Ni4MgO8 [R-3m], element: Ni | PBEsol+U+V | mean Hubbard parameter U from linear-response calculations: 9.44 eV | linear-response inter-site V averaged over the ligands: 1.19 eV | d character of the VBM (PBEsol+U+V): 17 %
AlTlSiO4 [P2_1/c] | a fit to the RPA's screening (on r2SCAN's bands) | range-separation parameter μ: 1.30 Å⁻¹
GaScSr2O5 [Ima2] | r²SCAN | volume: 14.2 Å³ per atom
VNiBiO5 [P-1] | r2SCAN+U | shear modulus: 39 GPa | elastic modulus (E): 98 GPa
Lu2BaTe4 [Pnma] | G0W0@r2SCAN | theoretical difference between the direct and fundamental G0W0 band gaps without excitonic effects: 0.00 eV
V6GaBi [Pm-3] | r²SCAN | compression modulus: 116 GPa
Pr2Ru3Ge5 [Ibam] | r²SCAN | volume: 18.4 Å³ per atom; vs experiment: Pr2Ru3Ge5 (P4/mnc): volume = 17.77 Å³/atom (298 K, diffraction)
Ag2In2SiSe6 [Cc], (010) surface | r2SCAN+rVV10 | surface formation energy: 0.58 J/m^2